First-principles data

A neutral missing Ba atom (V$_\text{Ba}$) in BaCa$_2$PbO (P4/mmm) (calculated in a cell of 30 atoms) was studied in PBE, where its computed energy separation between the highest filled and lowest empty states equals 0.000 eV. Within PBEsol, the (110) surface of SrZn2N2 (P2/m) (7.6 Å film) is found to have a DOS near E$_F$ (about ±0.2 eV) of 0.159 states/eV per atom. Within revTPSS, Mg$_2$Cd$_2$Te$_3$Se (C2) (remark: doubtful: it includes the strain energy of another functional's geometry) is found to have an alloy formation enthalpy from the I-42d parent compounds MgCdTe$_2$ and MgCdSe$_2$ of 6.604 meV per atom. Within LDA, a sheet of Ga2SeS (P63mc) (2 layers) is found to have an electron effective mass m* of 0.17 m_e. When PbS (Fm-3m) is measured, the ionisation energy is 5 eV (photoemission threshold). The (001) surface of galena (PbS) (film thickness 18.0 Å) was studied in HSE06, where its VBM depth below vacuum equals 4.87 eV. Mg$_2$Zn$_3$CdO$_6$ (Cm) was studied in SevenNet-l3i5 (machine-learned potential), where its polycrystalline shear modulus in the Voigt-Reuss-Hill approximation equals 35.82 GPa, its isotropic Young's modulus in the Voigt–Reuss–Hill (VRH) scheme equals 97.47 GPa, its highest Γ-point phonon frequency of the simulation cell equals 575.1 1/cm, its alloy formation enthalpy from the P3m1 parent compounds MgZn$_2$O$_3$ and MgCd$_2$O$_3$ equals 14.37 meV per atom, its isotropic Poisson ratio (VRH) equals 0.361 and its polycrystalline longitudinal sound velocity equals 5.852 km/s. Within HSE06@PBE, PbGe$_3$STe$_3$ (Pm) is found to have a computed energy band gap of 0.74 eV. Measurements on the (10-10) surface of ZnO (P63mc) find an ionisation energy of 7.82 eV ((10-10) face). Within r²SCAN, a (10-10)-oriented wurtzite ZnO surface (P6$_3$mc) (film thickness 8.5 Å) is found to have a VBM depth below vacuum of 5.89 eV. Within PBEsol, a neutral missing Ti atom (V$_\text{Ti}$) (site 2 of 2) in Ti$_4$HgPbC$_2$ (P-6m2) (calculated in a cell of 32 atoms) is found to have a DOS near E$_F$ (about ±0.4 eV) of 0.530 states/eV per atom. Experiment gives bulk CdSnO3 (ilmenite, R-3) a band gap of 3.07 eV. Within LDA, a (0001)-oriented ilmenite CdSnO$_3$ surface (film thickness 4.9 Å) is found to have a computed lowest direct bandgap of 2.032 eV. Within PBEsol+D3(BJ), InGa$_2$N$_3$ (Cm) is found to have an E$_f$ of -0.59 eV per atom. a (010)-oriented MgZnO$_2$ surface (Pmc2$_1$) (film thickness 5.6 Å) was studied in MACE-MPA-0 (machine-learned potential), where its surface energy σ equals 1.17 J/m². A freestanding sheet of Sb$_2$Te$_3$ (R-3m) (layer count 3) was studied in PBE+D3(BJ), where its average nearest-neighbor distance equals 3.030 Å, its vertical distance between the top and bottom atoms equals 27.30 Å and its mean spacing of neighbouring layers equals 9.973 Å. The (110) surface of rokühnite (H$_4$FeO$_2$Cl$_2$) (film thickness 11.5 Å) was studied in PBE, where its magnetic moment equals 0.44 Bohr magnetons per atom. Within PBE, S replacing N (S$_\text{N}$) (site 1 of 5) in YSc$_3$AlN$_5$ (R3m) (substitution level 1/15) (remark: doubtful) is found to have a substitutional energy of 1.01 eV. Within WC, a freestanding sheet of SiP is found to have an electron affinity χ of 3.91 eV. A neutral missing H atom (V$_\text{H}$) (1-fold site) in paraelectric CsH$_2$PO$_4$ (32-atom simulation cell, with respect to the elemental phases) was studied in MS2 (remark: doubtful: it includes the strain energy of another functional's geometry), where its energy of formation equals 2.33 eV. A neutral Li-on-S antisite (Li$_\text{S}$) (site 3 of 3) in LiTi$_3$S$_6$ (P-3m1) (calculated in a cell of 40 atoms) was studied in PBEsol, where its DOS near E$_F$ (about ±0.4 eV) equals 0.437 states/eV per atom. Within SevenNet-0 (machine-learned potential), a (001)-oriented marcasite FeTe$_2$ surface (film thickness 3.8 Å) is found to have a surface energy σ of 0.48 J/m². In experiments on TaS2 (P63/mmc), the volume is 19.18 Å³/atom (diffraction). Within PBE+D3(BJ), 2H-TaS2 (P63/mmc) is found to have a volume of 18.9 Å^3/atom. Ti$_4$AlSi$_3$ (I4/mmm) was studied in MACE-MPA-0 (machine-learned potential), where its elastic constant C$_{44}$ equals 95.03 GPa and its isotropic Poisson ratio (VRH) equals 0.334. Within PBE+D3(BJ), the neutral tellurium self-interstitial (Te(i)) in Ga4S2SeTe (P3m1, #156) (32-atom host supercell, chemical potentials taken from the elemental phases) (remark: doubtful) is found to have an energy of formation of 1.94 eV. Within SCAN, a (100)-oriented In$_3$PAs$_2$ surface (C2) (film thickness 6.3 Å) is found to have a VBM depth below vacuum of 5.12 eV. In the lab, bulk GaSe (P63/mmc) shows a smallest direct gap of 1.97 eV (powder, diffuse reflectance). A freestanding sheet of beta-GaSe (P6$_3$/mmc) (layer count 2) was studied in LDA (VWN), where its computed lowest direct bandgap equals 1.404 eV.